{"compound": "monoclinic NaZrO3", "space_group": "C2/m", "method": "HSE06", "calculated band gap [eV]": 4.95}
{"compound": "trigonal Pb3Zn3Se5Te", "space_group": "P3m1", "method": "HSE06", "volume [Å³ per atom]": 31.4}
{"compound": "orthorhombic Lu4CS2", "space_group": "Cmmm", "method": "r²SCAN", "density [g/cm³]": 8.972, "mean distance to the nearest neighbour [Å]": 2.481, "lattice constant a [Å]": 7.448, "lattice constant b [Å]": 10.52, "lattice constant c [Å]": 3.666, "mean distance from the Lu site to its first shell of neighbours [Å]": 2.567}
{"compound": "trigonal HfW3Se7Te", "space_group": "P3m1", "method": "SCAN", "remark": "doubtful: it includes the strain energy of another functional's geometry", "formation energy [eV per atom]": -0.59}
{"compound": "orthorhombic Cu2HgGeSe2Te2", "space_group": "Fmm2", "system": "under biaxial strain of -1.6% in the (010) plane", "method": "HSE06", "remark": "doubtful", "calculated smallest direct gap [eV]": 0.365}
{"compound": "rhombohedral Cd4SSe2Te", "space_group": "R3m", "system": "under biaxial strain of -2% in the (10-10) plane", "method": "Stillinger-Weber (force field)", "remark": "without LO-TO splitting", "highest zone-center phonon frequency [cm⁻¹]": 359}
{"compound": "monoclinic ZrMnAu4", "space_group": "C2/m", "method": "SevenNet-l3i5 (machine-learned potential)", "formation energy [eV per atom]": -0.38}
{"compound": "monoclinic Li3H3I2ClBr3", "space_group": "Cm", "system": "under biaxial strain of +1% in the (001) plane", "method": "r²SCAN", "lattice constant a [Å]": 7.351, "lattice constant b [Å]": 12.89, "lattice constant c [Å]": 7.553, "density [g/cm³]": 2.908, "mean distance to the nearest neighbour [Å]": 2.004, "shortest distance from Br to its first shell of neighbours [Å]": 2.416}
{"compound": "monoclinic AgSeO3", "space_group": "P21/m", "system": "under biaxial strain of +3% in the (001) plane", "method": "HSE06", "calculated smallest direct gap [eV]": 2.367, "energy relative to the unstrained cell [meV/atom]": 8.027, "mean in-plane stress, positive in tension [GPa]": 3.148}
{"compound": "cubic Mg4SiGeO8", "space_group": "F-43m", "method": "HLE16", "remark": "doubtful", "hole mass (harmonic mean over directions) [m_e]": 3.030}
{"compound": "tetragonal MnFeAl2", "space_group": "P4/mmm", "system": "under biaxial strain of +1% in the (100) plane", "method": "LDA", "net magnetic moment [μB per atom]": 0.58, "lab value": "unstrained MnFeAl2 (alloy, Pm-3m): saturation moment per atom 0.44 μB (2 K, SQUID)"}
{"compound": "monoclinic NaTlFe2Te4", "space_group": "C2", "method": "PET-OMat-S (machine-learned potential)", "remark": "doubtful: it relaxed to a cell whose proportions differ from the given one's by over 8%", "formation energy [eV per atom]": -0.17}
{"compound": "tetradymite-type Bi2Te2Se", "space_group": "R-3m", "system": "+5.4% shear strain between [11-20] and [1-100]", "method": "evGW0@r²SCAN", "calculated band gap [eV]": 0.56, "lab value": "Bi2Te2Se (R-3m): band gap 0.3 eV (n-type)"}
{"compound": "trigonal Cd2SnSSe2", "space_group": "P3m1", "method": "HLE17", "hole mass (harmonic mean over directions) [m_e]": 0.813}
{"compound": "hexagonal ZrAgSi", "space_group": "P-6m2", "method": "LDA (VWN)", "calculated band gap [eV]": 0.00}
{"compound": "ZrNi2Si2", "space_group": "I4/mmm", "system": "-1.2% biaxial strain in the (001) plane", "method": "r²SCAN", "lattice constant a [Å]": 3.705, "lattice constant c [Å]": 9.759, "density [g/cm³]": 6.562, "mean distance to the nearest neighbour [Å]": 2.373, "shortest distance from Zr to its first shell of neighbours [Å]": 2.867, "longest distance from Zr to its first shell of neighbours [Å]": 3.063, "lab value": "unstrained ZrNi2Si2 (I4/mmm): a = 3.75, c = 9.68 Å (diffraction)"}